{"compound": "LiTl2GaF6", "space_group": "#164", "system": "neutral vacant Tl site (VTl), 30-atom cell", "method": "r2SCAN+rVV10", "net spin magnetic moment per cell [Bohr magnetons]": 1, "highest spin magnetic moment among all atomic sites [Bohr magnetons]": 0.330}
{"compound": "Hg7Se3Te4", "space_group": "#8", "system": "Li on the Hg site (LiHg) (site 6 of 7), 1 in 21", "method": "DFT (r2SCAN)", "substitution energy [eV]": -1.26}
{"compound": "ordered KTe0.5S1.5", "space_group": "#14", "system": "Se on the Te site (SeTe), 1 in 4", "method": "DFT (r2SCAN)", "calculated widest gap in the density of states around EF [eV]": 2.524, "calculated HOMO-LUMO gap [eV]": 2.524}
{"compound": "MgZr4Zn", "space_group": "P4/mmm", "system": "(110) surface, 4.4 Å film", "method": "hybrid DFT (HSE06)", "remark": "doubtful: it includes the strain energy of another functional's geometry", "surface formation energy [J m⁻²]": 1.51}
{"compound": "CaCrF5", "space_group": "#15", "method": "SevenNet-0+D3(BJ) (machine-learned potential)", "V/N [Å^3/atom]": 14.6, "experimental value": "volume 14.11 Å³/atom (diffraction)"}
{"compound": "(100)-oriented Cu8Ge surface", "space_group": "#139", "system": "15.3 Å film", "method": "HSE12s", "remark": "doubtful", "WF [eV]": 4.12}
{"compound": "Rb2LaOsO6", "space_group": "Fm-3m", "system": "(110) surface, 9.0 Å film", "method": "HSE12s", "WF [eV]": 3.90}
{"compound": "Li4NbFe3O12", "space_group": "#3", "system": "neutral vacant Li site (VLi) (site 4 of 4), 40-atom cell", "method": "DFT-PBEsol", "remark": "not the ground state", "net spin magnetic moment per cell [Bohr magnetons]": 17.07, "highest spin magnetic moment among all atomic sites [Bohr magnetons]": 2.115}
{"compound": "rock-salt ScSe", "space_group": "Fm-3m", "system": "(110) surface, 15.3 Å film", "method": "hybrid DFT (HSE06)", "calculated Eg [eV]": 0.00}
{"compound": "Nb2WSiGe5", "space_group": "C2", "method": "DFT-PBEsol", "bulk modulus [GPa]": 174}
{"compound": "(0001)-oriented Co2GaGe2 surface", "space_group": "#164", "system": "18.9 Å film", "method": "DFT (LDA)", "calculated Eg [eV]": 0.00}
{"compound": "RbKSb2S4", "space_group": "C2", "method": "DFT-PBEsol", "lowest ω_opt(Γ) (< 0 if imaginary) [cm^-1]": 42.28}
{"compound": "Ta4Mo3", "space_group": "#160", "method": "EAM (force field)", "bulk modulus [GPa]": 220}
{"compound": "Mg3Pb5S8", "space_group": "Amm2", "system": "neutral S vacancy (site 6 of 6), 32-atom cell, from the pure elements", "method": "DFT (LDA)", "remark": "doubtful: it includes the strain energy of another functional's geometry", "energy of formation [eV]": 2.78}
{"compound": "ordered TaW0.5Mo0.5Se4", "space_group": "#1", "method": "hybrid DFT (HSE06)", "DOS within ~0.4 eV of EF [states/eV per atom]": 0.339}
{"compound": "MoIr2Al", "space_group": "P4/mmm", "system": "Ru substituting for Ir, 1 in 16", "method": "DFT-PBEsol", "DOS within ~0.4 eV of EF [states/eV per atom]": 0.358}
{"compound": "TiCo6Al5", "space_group": "Cmmm", "system": "(010) surface, 18.1 Å film", "method": "HSE12", "remark": "doubtful: it includes the strain energy of another functional's geometry", "surface formation energy [J m⁻²]": 2.12}
{"compound": "PtCu6", "space_group": "#139", "method": "PET-OMat-S (machine-learned potential)", "lowest ω_opt(Γ) (< 0 if imaginary) [cm^-1]": 70.79}
{"compound": "Cu4Zn3", "space_group": "#139", "system": "neutral Cu-on-Zn antisite (CuZn) (next to 10 Cu and 4 Zn), 35-atom cell", "method": "rMS-RPBEl", "DOS within ~0.4 eV of EF [states/eV per atom]": 0.275}
{"compound": "Ti5Te4", "space_group": "#87", "system": "S on the Te site (STe), 1 in 12", "method": "DFT-PBEsol", "DOS within ~0.4 eV of EF [states/eV per atom]": 0.815}
{"compound": "BaYCu2Ge2", "space_group": "P-3m1", "system": "neutral O interstitial, 24-atom cell", "method": "DFT (r2SCAN)", "max. displacement of host atoms [Å]": 0.203}
{"compound": "Rb4HfTe4", "space_group": "#121", "method": "DSH", "calculated widest gap in the density of states around EF [eV]": 4.208, "calculated HOMO-LUMO gap [eV]": 4.208}
{"compound": "SrMgLaIn", "space_group": "P4mm", "system": "(110) surface, 11.1 Å film", "method": "r2SCAN+SOC", "remark": "doubtful: it includes the strain energy of another functional's geometry", "surface formation energy [J m⁻²]": 0.65}
{"compound": "KCuSe", "space_group": "#194", "system": "As on the Se site (AsSe), 1 in 8", "method": "DFT-PBEsol", "calculated HOMO-LUMO gap [eV]": 0.000}